DFT results

TaReS2Se2 (P3m1) was studied in DFT (LDA), where its DOS near EF (about ±0.2 eV) equals 0.710 states/eV per atom. Co2IrNiAs2 (P-62m) was studied in DFT (LDA) (remark: doubtful), where its DOS near EF (about ±0.4 eV) equals 0.921 states/eV per atom and its spin polarization near the Fermi level equals -40.50 %. Within MACE-MPA-0 (machine-learned potential), PdAuSn8 (C222) is found to have a V/N of 25.4 A^3/atom. chalcopyrite ZnGeAs2 (+1.5% strain along [001], no Poisson relaxation) was studied in DFT-PBE, where its lowest Γ-point phonon frequency excluding acoustic modes (imaginary reported as negative) equals 67.13 cm⁻¹. Within GFN1-xTB (tight binding), Bi2Se (P-3m1) (+3.6% uniaxial strain along [11-20]) (remark: doubtful: it relaxed to a cell whose proportions differ from the given one's by over 8%) is found to have an E(ε) − E(0) of -1.532 meV/atom and a uniaxial stress (+ tensile, − compressive) of 1.242 GPa. Within PET-OMat-S (machine-learned potential), YSc2N3 (C2/m) (-0.75% strain applied along the [010] axis) is found to have an E(ε) − E(0) of 0.738 meV/atom and a uniaxial stress (+ tensile, − compressive) of -2.473 GPa. A two-dimensional structure of CdI2 was studied in DFT-r2SCAN, where its hole effective mass (harmonic mean over directions) equals 0.715 m₀. ZrTa2Si3 (P-3m1) was studied in DFT-PBE, where its DOS near EF (about ±0.2 eV) equals 0.542 states/eV per atom. V6AlSiC4 (P-6m2) was studied in DFT-PBEsol, where its DOS near EF (about ±0.4 eV) equals 0.577 states/eV per atom. Within rSCAN, ZnSiN2 (R-3m) ((0001) plane strained biaxially by -1%) is found to have a theoretical Eg^dir of 3.395 eV. CuCdS2 (P-4m2) (4 GPa) was studied in DFT-PBE, where its DOS near EF (about ±0.2 eV) equals 0.734 states/eV per atom and its mean carrier speed at the Fermi energy equals 3.146 10⁵ m/s. Within DFT-PBEsol, HfTiSi2O8 (I-4m2) (lattice parameters set to HfSnSi2O8 values) is found to have a mean nearest-neighbor separation of 1.722 Å and an average distance from the Ti site to its 8 nearest neighbors of 2.152 Å. Within DFT-PBEsol, Ga4PAs3 (Amm2) ((001) plane strained biaxially by +3%) is found to have a theoretical Eg^dir of 0.259 eV. As measured, Ga4PAs3 (alloy, F-43m) has a band gap of 1.72 eV (film, photoluminescence). TeMoSe6 (Pmm2) was studied in DFT-r2SCAN, where its DOS near EF (about ±0.2 eV) equals 0.598 states/eV per atom. trigonal Se (P3221) (1.5 GPa) was studied in RPBE+D3, where its theoretical Eg^dir equals 0.607 eV. As measured, Se (P3221) at ambient pressure has a smallest direct gap of 1.95 eV (at an unstated temperature). Within DFT-PBE, TiWCN (R3m) is found to have a heat of formation of -0.68 eV atom⁻¹. Within DFT-PBE, LaPt2B (P6222) (+1.5% biaxial strain in the (0001) plane) is found to have a DOS near EF (about ±0.4 eV) of 0.345 states/eV per atom, an E(ε) − E(0) of 3.688 meV/atom and a mean in-plane stress (negative in compression) of 2.117 GPa. Ge6SiC5 (Cm) (8 GPa) was studied in DFT (LDA), where its DOS near EF (about ±0.4 eV) equals 0.188 states/eV per atom. Within DFT-PBE, BaPbSn2O6 (Amm2) ((001) plane strained biaxially by +2%) is found to have a longest Ba–X distance (X = first-shell neighbor) of 3.076 Å and a lattice strain perpendicular to the (001) planes of -1.216 %. Within r²SCAN+rVV10, YMn2O4 (C2/c) (remark: not the ground state) is found to have a magnetic moment per atom of 1.29 μB per atom. wurtzite CdSe (P63mc) (+3% uniaxial strain along [0001]) was studied in Stillinger-Weber (force field) (remark: without LO-TO splitting), where its ω_max(Γ) equals 256 cm⁻¹. GaAlO3 (R3c) ((0001) in-plane biaxial strain of +1.5%, no out-of-plane cell relaxation) was studied in DFT-PBEsol, where its E(ε) − E(0) equals 6.911 meV/atom and its mean in-plane stress (negative in compression) equals 8.340 GPa. Within rev-vdW-DF2, Mo2SeTe3 (P-6m2) (-0.5% biaxial strain in the (0001) plane) is found to have an E(ε) − E(0) of 0.720 meV/atom and a mean in-plane stress (negative in compression) of -0.858 GPa. Within PBE+D3(BJ), Ti2Cl3Br3 (Pm) is found to have a heat of formation of -1.59 eV atom⁻¹.